According to HSE12s, V<sub>7</sub>Cr in No. 139 has a DOS near E<sub>F</sub> (about ±0.2 eV) of 1.230 states/eV per atom.

At the SCAN+rVV10 level, Cu<sub>3</sub>AgIn<sub>5</sub> in No. 119 shows a DOS near E<sub>F</sub> (about ±0.2 eV) of 0.296 states/eV per atom.

According to GW (G0W0 from r²SCAN), SrSi2-type BaSi<sub>2</sub> (-1.2% biaxial strain in the (001) plane) (remark: doubtful) has a calculated smallest direct gap of 0.334 eV. Experiment gives BaSi2 (Pnma) a smallest direct gap of 1.39 eV (film, 500 nm, 295 K, direct absorption edge from photocurrent spectrum).

According to BEEF-vdW, BaCuO<sub>6</sub>I in No. 149 has a DOS near E<sub>F</sub> (about ±0.4 eV) of 0.546 states/eV per atom.

At the PET-OMat-S (machine-learned potential) level, CsRb<sub>2</sub>MnO<sub>4</sub> in No. 121 (remark: without LO-TO splitting) shows a highest Γ-point phonon frequency of 721 1/cm.

According to DFT-HSE06, TlPbIBr<sub>2</sub> in No. 36 has a calculated E<sub>g</sub> of 3.3 eV.

According to DFT-r2SCAN, Ru3Rh in Pmm2 (on the lattice of Ru3Co) has a DOS near E<sub>F</sub> (about ±0.2 eV) of 0.793 states/eV per atom and a Fermi-surface average of v<sub>F</sub> of 5.596 10⁵ m/s.

At the DFT-PBEsol level, Cs2MgH4 in I4/mmm shows an atomic volume of 19 Å3/atom. In the lab, Cs2MgH4 (Pnma) shows a volume of 23.59 Å³/atom (diffraction).

According to PET-OMat-S (machine-learned potential), In<sub>2</sub>Au<sub>4</sub>SbBi in No. 69 (remark: doubtful: it relaxed to a cell whose proportions differ from the given one's by over 8%) has a compression modulus of 60 GPa.

According to rMS-RPBEl, β-Be<sub>3</sub>N<sub>2</sub> has a m<sub>h</sub>* (harmonic average over directions) of 0.764 m_e.

According to DFT-HSE06, LiY<sub>2</sub>OsO<sub>6</sub> in No. 14 has a largest on-site spin moment of 2.167 Bohr magnetons.

According to DFT (LDA), CsCl-type CoSi in Pm-3m (remark: doubtful: the cell is unstable against strain in DFT) has a longitudinal acoustic velocity (polycrystalline average) of 6.316 km s⁻¹, an isotropic aggregate V<sub>S</sub> of 2.086 km s⁻¹ and a θ<sub>D</sub> from the mean sound velocity of 326.0 K. Experimentally, CoSi (phase not stated) has a Debye temperature of 625 K (from elastic constants, calculated from measured elastic constants).